Computed values

1. tetragonal AlZn4Au3Y2 in No. 115: DFT-r2SCAN shortest Au–Zn bond length 2.52 Å, shortest Zn–Al bond length 2.58 Å, shortest Y–Zn bond length 3.09 Å
2. tetragonal AuMg2Ge in No. 123: DFT-r2SCAN Bader partial charge averaged over Mg sites 1.60 e, Bader partial charge averaged over Au sites -1.85 e, Bader partial charge averaged over Ge sites -1.34 e
3. hexagonal PtFe3Sc2 in No. 194: r2SCAN + SOC magneto-crystalline anisotropy energy density K_MCA 10.2 MJ/m³, magneto-crystalline anisotropy energy E_MCA 2.0 meV per magnetic atom, magnetic anisotropy field HK 31 T, κ (magnetic hardness) 4.34, BH_max limit 135 kJ/m³, spin magnetization 0.82 T
4. orthorhombic Zn5CuLa2 in No. 63: DFT-r2SCAN σ_abs/V for a small spherical nanoparticle in water at λ = 400–700 nm 20 μm²/μm³, σ_abs/V for a small spherical nanoparticle in water at λ = 700–1350 nm 4.5 μm²/μm³
5. orthorhombic InZn3La2 in No. 69: DFT-r2SCAN La 5d PDOS at EF (states/eV/La atom) 1.24, La 4f PDOS at EF (states/eV/La atom) 0.089, Zn 3d PDOS at EF (states/eV/Zn atom) 0.011, In 5s PDOS at EF (states/eV/In atom) 0.014, In 5p PDOS at EF (states/eV/In atom) 0.49
6. trigonal Hg2MgLi3 in No. 164: DFT-r2SCAN DOS at EF with SOC 0.30 per eV per atom
7. LaBi3S6 in P21/m: r2SCAN+rVV10 valence-band separation Ev1 − Ev2 0.00 eV
8. CuSc2SbO6 in R3: DFT-r2SCAN valence-band separation Ev1 − Ev2 0.12 eV
9. monoclinic MnCa2N2 in No. 12: DFT-r2SCAN E_f -0.95 eV per atom
10. rhombohedral SrGe2As2 in No. 166: r2SCAN+rVV10 imaginary part of the interband dielectric function at 3 eV 30, imaginary part of the interband dielectric function at 5 eV 11
11. YScMg6 in P4/mmm: DFT-r2SCAN E_f -0.05 eV per atom
12. tetragonal AlPdPt2 in No. 127: DFT-r2SCAN magnitude of the Al quadrupole coupling constant 11.9 MHz, maximum aluminum nuclear quadrupole resonance (NQR) frequency 3.51 MHz
13. monoclinic AlZn3Ag in No. 8: DFT-r2SCAN bulk modulus B0 94 GPa
14. orthorhombic Cs2S3 in No. 36: r2SCAN+rVV10 valence-band separation Ev1 − Ev2 0.00 eV
15. tetragonal Y4CaTe5 in No. 87: r2SCAN+rVV10 imaginary part of the interband dielectric function at 3 eV 1.9, imaginary part of the interband dielectric function at 5 eV 8.6
16. orthorhombic AlAu5Pd6 in No. 71: DFT-r2SCAN rigidity modulus 33.5 GPa, Young's modulus (Y) 94.2 GPa, Poisson ratio 0.40, mass density 14.4 g/cm^3, bulk modulus (K) 164 GPa, universal anisotropy index A^U 8.6
17. orthorhombic ULi2S4 in No. 74: DFT-r2SCAN electron m* (∥ b) 2.9 m_e, electron m* (∥ a) 46 m_e
18. YSc2ZrN4 in P2/m: DFT-r2SCAN worst-axis ρ0λ 18.8 ×10⁻¹⁶ Ω m²
19. monoclinic Ga3Sc2Si2 in No. 12: DFT-r2SCAN occupation n_3d per Sc atom 2.0, Sc 3d-band center vs. EF (occupied states) -2.16 eV, occupation n_4s per Ga atom 1.1, Ga 4s-band center vs. EF (occupied states) -6.47 eV, occupation n_4p per Ga atom 2.1, Ga 4p-band center vs. EF (occupied states) -4.19 eV
20. NaNi4(CO3)3(OH)3·3H2O in P63: r2SCAN+U+rVV10 shifted to the HSE06 gap absorption threshold for vertical transitions at α = 1 μm⁻¹ 5.39 eV, calculated absorption onset relative to the band gap 0.00 eV, absorption threshold for vertical transitions at α = 10 μm⁻¹ 5.76 eV, absorption coefficient at 589 nm from direct transitions 0.00 per μm, limiting efficiency of a 0.5-micrometre-thick solar cell based on the direct absorption spectrum 0.0 %
21. tetragonal FeCuS2 in No. 122: DFT-r2SCAN Pugh's ratio B/G 3.10, longitudinal sound velocity 5.31 km/s, transverse acoustic velocity 2.52 km/s, mean sound velocity vm 2.84 km/s, Debye temp. 322 K, minimum lattice thermal conductivity 0.84 W/(m·K) [experimental value: longitudinal speed of sound 4.72 km/s (tetragonal chalcopyrite, ceramic, 300 K, ultrasonic 5 MHz transducer), transverse speed of sound 2.536 km/s (tetragonal chalcopyrite, ceramic, 300 K, ultrasonic 5 MHz transducer), mean speed of sound 2.831 km/s (polycrystal, 97% dense, ultrasonic), Debye temperature 319 K (tetragonal chalcopyrite, ceramic, 300 K, from elastic constants, derived from ultrasonic sound velocities)]
22. triclinic C20H8F12N2O8Ru2 in No. 2: r2SCAN+rVV10 dE_g/dP -28.4 meV/GPa, calculated band-gap deformation potential dE_g/d ln V 0.36 eV, calculated logarithmic volume derivative of the minimum direct bandgap 0.37 eV, bulk modulus (K) 12.8 GPa
23. Mn2PaNbO8 in P1: r2SCAN+U conduction-band effective mass 23° off the ac-plane normal 1.7 m_e, electron effective mass in a direction tilted 11 degrees from the a axis 2.4 m_e, me* at 11° from [1−11] 8.7 m_e
24. tetragonal FeTa4As in No. 124: DFT-r2SCAN average spin moment per Fe atom including induced moments 0.16 Bohr magnetons